Computed values

| Formula | Symmetry | System | expt. | Method | Remark | Theoretical VBM–CBM gap [eV] |
|---|---|---|---|---|---|---|
| orthorhombic HgZnSe2 | Pmn21, no. 31 | - | - | GW (G0W0 from r²SCAN) | - | 0.67 |
| tetragonal Nb7Pt | I4/mmm, no. 139 | using the V7Pt cell parameters | - | HSE06 hybrid DFT | - | 0.00 |
| rhombohedral AlBN2 | R3m, no. 160 | +0.8% strain applied along the [0001] axis | - | HSE06 hybrid DFT | - | 4.46 |
| monoclinic Al2Cu2S2TeSe | Cm, no. 8 | using the Sc2Cu2S2TeSe cell parameters | - | HSE06 hybrid DFT | - | 1.37 |
| zinc-blende CdS | F-43m | +0.5% uniaxial strain along [001] | unstrained CdS (cubic, F-43m): band gap 2.5 eV (direct) | r2SCAN meta-GGA | - | 1.52 |
| monoclinic ScBrI2 | C2/m, no. 12 | - | - | BEEF-vdW | - | 1.34 |
| KS | P63/mmc | - | - | optPBE-vdW | - | 1.57 |
| LiMgSeCl | R3m | - | - | DD-PBE0 | - | 5.04 |
| Li2HgBr2I2 | P1 | - | - | HSE06 hybrid DFT | - | 3.26 |
| tetragonal Nb3W2 | I4/mmm, no. 139 | - | - | DFT (PBEsol) | - | 0.00 |
| YCuSe2 | P2/m | on the lattice of YCuS2 | - | M05 | - | 1.99 |
| tetragonal Sc2InYN4 | P4mm, no. 99 | - | - | DFT-LDA | - | 0.27 |
| hexagonal YCuSn | P63mc, no. 186 | - | - | HSE06 hybrid DFT | - | 0.00 |
| orthorhombic Cr5Pb | Cmmm, no. 65 | - | - | PBEsol+SOC | doubtful | 0.00 |
| Zn5S2Se3 | Imm2 | -1.2% uniaxial strain along [010] | ZnS0.4Se0.6 (alloy, F-43m): band gap 2.83 eV (film, optical transmittance) | HSE06 hybrid DFT | - | 2.72 |
| tetragonal ScCuS2 | P-421m, no. 113 | - | ScCuS2 (P3m1): band gap 2.05 eV (powder, diffuse reflection spectroscopy) | optB88-vdW | - | 0.90 |
| glaserite-type K3NaMo2O8 | P-3m1, no. 164 | - | - | DD-r²SCANH | - | 8.26 |
| SrPbN2 | I-42d | - | - | DFT (PBEsol) | - | 0.33 |
| tetragonal MgCd2ZnS4 | P-42m, no. 111 | - | - | PBE0-1/3 | - | 4.10 |
| rhombohedral Ba2CoGa | R3m, no. 160 | +1% strain applied along the [11-20] axis | - | PBEsol+DMFT | - | 0.00 |
| rhombohedral SbInF6 | R-3, no. 148 | - | - | HSE06 hybrid DFT | doubtful: it relaxed to a cell whose proportions differ from the given one's by over 8% | 4.15 |
| trigonal Ga5Al3As8 | P3m1, no. 156 | - | - | DSH | - | 1.90 |
| InTe | Fm-3m | -2.4% biaxial strain in the (111) plane | unstrained InTe (tetragonal TlSe-type, I4/mcm): band gap 0.4 eV (77 K, scanning tunnelling spectroscopy) | HSE06 hybrid DFT | - | 0.00 |
| tetragonal Cu3WAs2 | P-4m2, no. 115 | - | - | HSE06 hybrid DFT | - | 0.00 |
| cubic SrCa3O4 | Pm-3m, no. 221 | - | - | PBEsol+D3(BJ) | - | 3.19 |
| tetragonal mercurous bromide (HgBr) | I4/mmm, no. 139 | using the HgCl cell parameters | - | HSE06+D3 | doubtful: two programs disagree under rev-vdW-DF2 | 2.68 |
| rhombohedral Ga3AlAs2Sb2 | R3m, no. 160 | -1% strain applied along the [1-100] axis | - | HSE06 hybrid DFT | - | 0.21 |
| rock-salt chromium monocarbide | - | +1.6% (110) biaxial strain, out-of-plane dimension fixed | - | HSE06 hybrid DFT | - | 0.00 |
| tetragonal CdZnTe2 | I-42d, no. 122 | - | - | evGW0@PBEsol | - | 1.76 |
| orthorhombic GaAl3N2Sb2 | Cmm2, no. 35 | - | - | MN15-L | - | 0.00 |
| tetragonal Ba4AsTe2I | I4/mmm, no. 139 | using the Ba4SbTe2I cell parameters | - | TPSS | - | 0.93 |
| η-AuSn4 | Ccce | -0.8% uniaxial strain along [100] | - | MVS | - | 0.00 |